Computed values

Calculations on monoclinic In$_{3}$AlGa$_{2}$S$_{2}$Se$_{4}$ (Cm, no. 8) with SevenNet-l3i5+D3(BJ) (machine-learned potential) yield a cell volume per atom of 26.0 Å³ per atom.

With DFT-PBE, we obtain for rhombohedral ScInAl$_{2}$O$_{6}$ (R3, no. 146) a cell volume per atom of 10.3 Å³ per atom.

With PET-OMat-S (machine-learned potential), we obtain for monoclinic Ni$_{3}$Sn$_{4}$ (C2/m, no. 12) a cell volume per atom of 18.2 Å³ per atom. Measurements on it find a volume of 17.86 Å³/atom (diffraction).

With MACE-MPA-0 (machine-learned potential), we obtain for monoclinic Ga$_{2}$O$_{3}$ a cell volume per atom of 10.9 Å³ per atom. Experiment gives it a volume of 10.44 Å³/atom (273 K, diffraction).

With DFT (r2SCAN), we obtain for tetragonal KMgBi (P4/nmm, no. 129) a cell volume per atom of 33.6 Å³ per atom.

Calculations on trigonal Ga$_{2}$NP (P3m1, no. 156) with DFT-PBEsol yield a cell volume per atom of 15.5 Å³ per atom.

Calculations on TlSe-type TlInSe$_{2}$ with DFT-PBE yield a cell volume per atom of 29.8 Å³ per atom. When TlInSe2 (I4/mcm) is measured, the volume is 27.90 Å³/atom (diffraction).

With PBE+D3(BJ), we obtain for Sr2PbSnO6 (C2/m) a cell volume per atom of 14.5 Å³ per atom.

With DFT-PBEsol, we obtain for wurtzite GaSb a cell volume per atom of 28.5 Å³ per atom.

With DFT-PBE, we obtain for tetragonal ordered Sn$_{0.25}$Si$_{0.25}$Ge$_{0.5}$ (I-42d, no. 122) a cell volume per atom of 25.5 Å³ per atom.

Calculations on zinc-blende Si$_{0.5}$Ge$_{0.5}$ with DFT-PBEsol yield a cell volume per atom of 21.5 Å³ per atom.

With WC, we obtain for L12 Ag$_{3}$Au (Pm-3m, no. 221) a cell volume per atom of 16.9 Å³ per atom.

Calculations on trigonal Cs$_{3}$RbWSeO$_{6}$ (P3, no. 143) with PET-OMat-S+D3(BJ) (machine-learned potential) yield a cell volume per atom of 25.8 Å³ per atom.

Calculations on cubic PbLi$_{2}$Sn (Fm-3m, no. 225) with DFT-PBE yield a cell volume per atom of 21.6 Å³ per atom.

Calculations on rock-salt InSe (Fm-3m) with PET-OMat-S (machine-learned potential) yield a cell volume per atom of 26.0 Å³ per atom.

With PET-OMAD-S+D3(BJ) (machine-learned potential), we obtain for alpha-As a cell volume per atom of 19.7 Å³ per atom. In experiments on it, the volume is 21.52 Å³/atom (299 K, diffraction).

With PET-OMAD-S+D3(BJ) (machine-learned potential), we obtain for monoclinic ordered WSe$_{1.5}$S$_{0.5}$ (Cm, no. 8) a cell volume per atom of 18.3 Å³ per atom.

With PET-OMAD-S (machine-learned potential), we obtain for trigonal Sc$_{3}$Y$_{2}$InAl$_{3}$N$_{9}$ (P31m, no. 157) a cell volume per atom of 11.0 Å³ per atom.

Calculations on Zn4TeS3 (P-43m) with PET-MAD-S 1.6+D3(BJ) (machine-learned potential) yield a cell volume per atom of 21.3 Å³ per atom.

With DFT-PBE, we obtain for tetragonal YInN$_{2}$ (P4/mmm, no. 123) a cell volume per atom of 14.0 Å³ per atom.

Calculations on CuAg7Cd4 (P-3m1) with PET-OMat-S (machine-learned potential) yield a cell volume per atom of 19.4 Å³ per atom.

Calculations on tetragonal SiS2 (I-42d) with DFT-PBE yield a cell volume per atom of 23.2 Å³ per atom. As measured, it has a volume of 21.34 Å³/atom (diffraction).

With DFT (r2SCAN), we obtain for orthorhombic ordered AlP$_{0.5}$As$_{0.5}$ (Pmc2$_{1}$, no. 26) a cell volume per atom of 21.6 Å³ per atom.

With PET-OMAD-S (machine-learned potential), we obtain for monoclinic Na$_{2}$LiCo$_{3}$O$_{6}$ (C2/m, no. 12) a cell volume per atom of 8.9 Å³ per atom.

With DFT-PBE, we obtain for cubic SrTiO$_{3}$ a cell volume per atom of 12.3 Å³ per atom. Experimentally, SrTiO3 (Pm-3m) has a volume of 11.85 Å³/atom (diffraction).

Calculations on Na2CO3 (C2/m) with DFT-PBE yield a cell volume per atom of 12.0 Å³ per atom. In experiments on it, the volume is 11.52 Å³/atom (diffraction).

With DFT-PBE, we obtain for tetragonal ordered GeTe$_{0.5}$S$_{0.5}$ (P4/mmm, no. 123) a cell volume per atom of 24.0 Å³ per atom.

Calculations on cubic NbO (Pm-3m, no. 221) with DFT (LDA) yield a cell volume per atom of 12.1 Å³ per atom. As measured, NbO (Pm-3m) has a volume of 12.44 Å³/atom (diffraction).

With AM05, we obtain for trigonal NbMo$_{2}$ (P-3m1, no. 164) a cell volume per atom of 16.4 Å³ per atom.

With MACE-MPA-0 (machine-learned potential), we obtain for tetragonal Ba$_{2}$CaPbO (P4/mmm, no. 123) a cell volume per atom of 30.9 Å³ per atom.

With DFT-PBEsol, we obtain for AgAu (P63/mmc) a cell volume per atom of 17.0 Å³ per atom.

With PET-OMAD-S (machine-learned potential), we obtain for theta-TaN (P-6m2) a cell volume per atom of 10.6 Å³ per atom. In experiments on it, the volume is 10.78 Å³/atom (diffraction).